First-principles data

Si3CGe2(100) (space group No. 119), 5.4 Å film / PBEsol / density of states within about 0.2 eV of the Fermi energy: 0.424 states/eV per atom
In3AgAu7Ni5 (space group No. 38), As_In (next to 10 Au and 2 Ni), 1 in 6 / PBEsol / density of states within about 0.4 eV of the Fermi energy: 0.650 states/eV per atom
Al3YPN3 (space group No. 8) / vdW-DF-C09 / reciprocal of the direction-averaged inverse hole effective mass: 0.401 m_e / alloy formation enthalpy from the Cm parent compounds YAl3N4 and YAl3P4: -50.55 meV atom⁻¹
WSSe (space group No. 156) / PET-OMat-S+D3(BJ) (machine-learned potential) / atomic volume: 18.8 Å3/atom
rhombohedral potassium metaniobate, Ti_Nb, 1 in 7 / PBE / lattice parameter a: 5.719 Å / lattice constant c: 7.030 Å / average distance from the impurity site to the 3 nearest atoms: 1.873 Å / relative change in volume per atom: -0.968 %
Si4GeC3 (space group P-43m), neutral C-on-Ge antisite, 32-atom cell, from the pure elements / PBE (remark: doubtful: it includes the strain energy of another functional's geometry) / formation enthalpy: -3.48 eV
W2Si3Ge (space group No. 38), neutral Si_W (next to 2 Ge and 8 Si), 36-atom cell, from the pure elements / MACE-MPA-0 (machine-learned potential) / formation enthalpy: 3.73 eV
BiNbLi2O6 (space group No. 146) / PBE0 / calculated E_gap: 3.46 eV
LaCuNCl (space group R3m) / PBE / atomic volume: 23.5 Å3/atom
YbBaPBr (space group No. 160) / PBE / C33: 47.94 GPa / C44: 15.96 GPa
ilmenite lithium metaniobate(0001), 18.9 Å film / B3LYP+D3(BJ)-ATM / calculated lowest direct bandgap: 5.847 eV [experiment: bulk LiNbO3 (R3c): smallest direct gap = 3.8 eV (single crystal, optical absorption)]
MnLiAs (space group No. 129) / PBE (remark: not the ground state) / density of states within about 0.4 eV of the Fermi energy: 0.623 states/eV per atom / spin polarization P close to the Fermi level: -24.84 % / highest spin magnetic moment among all atomic sites: 2.074 Bohr magnetons [experiment: MnLiAs (tetragonal, antiferromagnetic, P4/nmm): ordered moment = 3.72 μB (for Mn, 1.6 K, neutron powder diffraction)]
B2 RuSc(110), 11.2 Å film / LDA (VWN) (remark: doubtful: it includes the strain energy of another functional's geometry) / E_surf: 2.17 J/m2
TaNb2P3 (space group Cc), (010) surface, 7.0 Å film / WC (remark: doubtful: it includes the strain energy of another functional's geometry) / E_surf: 2.65 J/m2
aluminium monosulfide (AlS), Sn_Al in a sheet, 1 in 18 / LDA (remark: doubtful) / vacuum work function: 4.36 eV
tetragonal zirconium(IV) oxide(100), 14.3 Å film / HSE06@PBE (remark: doubtful: the cells may differ in a second way, such as a distortion that only some of them made, so their differences needn't come from the stated change) / calculated E_gap: 5.42 eV [experiment: bulk ZrO2 (tetragonal, P42/nmc): band gap = 5.8 eV]